RS-DDH run on BaSeWO6 (P3) finished: calculated energy gap = 5.61 eV
r²SCAN run on MgO (P63/m) finished: lowest zone-center optical phonon frequency (negative if imaginary) = 136.2 1/cm, average κL at 300 K = 39.31 W m-1 K-1, phonon thermal conductivity perpendicular to the c-axis at 300 K = 25.72 W m-1 K-1, c-axis κ_lat at 300 K = 66.48 W m-1 K-1, direction-averaged lattice contribution to the thermal conductivity at 300 K with every element isotopically pure = 41.72 W m-1 K-1; vs expt.: MgO (Fm-3m): thermal conductivity = 38 W/(m K) (polycrystal, 311 K, spectroscopically pure), thermal conductivity = 60 W/(m K) (295 K), thermal conductivity = 34.3 W/(m K) (ceramic, 293 K, 3-7% porosity)
DFT-LDA run on O3-NaScO2 (R-3m) finished: direction-averaged hole mass mh (harmonic mean) = 0.964 mₑ
r²SCAN run on 6H-Ba4Ta2O9 (P63/m) finished: V/N = 17.7 Å3/atom; vs expt.: volume = 17.83 Å³/atom (diffraction)
HISS+SOC run on hcp Au (P63/mmc), started as hcp finished: calculated energy gap = 0.00 eV; vs expt.: Au (phase not stated): band gap = 0 eV (a metal, no gap)
GGA-PBEsol run on BaCa4Cd (P4/mmm), +3% biaxial strain in the (001) plane, other dimensions held finished: average DOS within approximately ±0.2 eV of the Fermi level = 1.122 states/eV per atom, E_strained − E_unstrained = 8.843 meV per atom, avg. in-plane stress (+ = tension) = 1.170 GPa
HSE run on PtNi2Ga (P4/mmm) finished: heat of formation = -0.54 eV/atom
PET-MAD-S 1.6 (machine-learned potential) run on Mo3PtGeSi3 (P4mm) finished: V/N = 14.1 Å3/atom